{"formula": "FeV3Ti2", "sg": "No. 166", "xc": "PBEsol", "E_f [eV per atom]": -0.18}
{"formula": "Zn3CdMg3O7", "sg": "No. 160", "case": "neutral magnesium on the zinc site (Mg_{Zn}) (site 1 of 3), 42-atom cell, from the pure elements", "xc": "r2SCAN", "formation energy [eV]": -2.43}
{"formula": "α-MoO3", "sg": "Pnma", "xc": "HSE12", "calculated largest E_g near the Fermi energy [eV]": 3.706, "calculated ε(lowest unoccupied) − ε(highest occupied) [eV]": 3.706, "experimental value": "band gap = 3.03 eV (orthorhombic, powder, UV-vis diffuse reflectance)"}
{"formula": "TlSrO2Br(010) surface", "sg": "No. 11", "case": "6.5 Å film", "xc": "TASK", "calculated band-gap energy [eV]": 3.30}
{"formula": "HfCs2BrI5", "sg": "No. 107", "xc": "r²SCANh", "calculated largest E_g near the Fermi energy [eV]": 3.093, "calculated ε(lowest unoccupied) − ε(highest occupied) [eV]": 3.093}
{"formula": "CdO", "case": "(101) film, about 10 Å thick, with Mg for the outermost Cd", "xc": "PBEsol", "calculated band-gap energy [eV]": 1.02}
{"formula": "AlIn2Sb3(100) surface", "sg": "No. 59", "case": "10.0 Å film", "xc": "HISS", "DOS near E_F (about ±0.2 eV) [states/eV per atom]": 0.276}
{"formula": "Al5GaSb6", "sg": "No. 146", "case": "neutral hydrogen at an interstitial site (H_{i}), 48-atom cell", "xc": "LDA", "calculated largest E_g near the Fermi energy [eV]": 0.551, "calculated ε(lowest unoccupied) − ε(highest occupied) [eV]": 0.000}